Calculated properties

* trigonal RuZr2N3 (space group P-3m1): SevenNet-l3i5 (machine-learned potential) (remark: without LO-TO splitting) ω_max(Γ) 469 cm⁻¹
* trigonal Zn2SSe (space group P3m1), (0001) in-plane biaxial strain of +2%: LDA (remark: without LO-TO splitting) ω_max(Γ) 314 cm⁻¹
* α-lithium metaaluminate (space group R-3m), (0001) in-plane biaxial strain of +0.5%: PBEsol (remark: without LO-TO splitting) ω_max(Γ) 708 cm⁻¹
* Ca2ZnN2 (space group I4/mmm): PBEsol (remark: without LO-TO splitting) ω_max(Γ) 679 cm⁻¹
* trigonal Cs2TiF6 (cesium hexafluorotitanate(IV)) (space group P-3m1), (0001) in-plane biaxial strain of +1.5%: PBEsol (remark: without LO-TO splitting) ω_max(Γ) 574 cm⁻¹
* trigonal Al2PSb (space group P3m1), under uniaxial strain of -3% in the [11-20] direction, other dimensions fixed: CHGNet 0.3.0 (machine-learned potential) (remark: without LO-TO splitting) ω_max(Γ) 368 cm⁻¹
* titanium(IV) oxide (anatase), biaxially strained by +2.4% in the (001) plane, cell otherwise fixed: PBE (remark: without LO-TO splitting) ω_max(Γ) 544 cm⁻¹; vs measured: unstrained TiO2 (anatase, I41/amd): highest zone-centre phonon 639 cm⁻¹ (powder, Raman)
* BeHgZn2S4 (space group P3m1): MACE-MPA-0 (machine-learned potential) (remark: without LO-TO splitting) ω_max(Γ) 574 cm⁻¹